1. ferruccite (sodium borofluoride) in No. 63, +1% biaxial strain in the (100) plane: GGA-PBEsol volume 12.2 Å³ per atom [measured: unstrained NaBF4 (Cmcm): volume 12.11 Å³/atom (diffraction)]
2. LiLu$_4$ScS$_8$ in No. 216: optB88-vdW mean electron mass 0.58 electron masses
3. InGaNSb in No. 160: r²SCAN (remark: without LO-TO splitting) top optical phonon 552 cm⁻¹
4. CuZr in No. 8, -2% biaxial strain in the (010) plane: GGA-PBEsol volume 16.5 Å³ per atom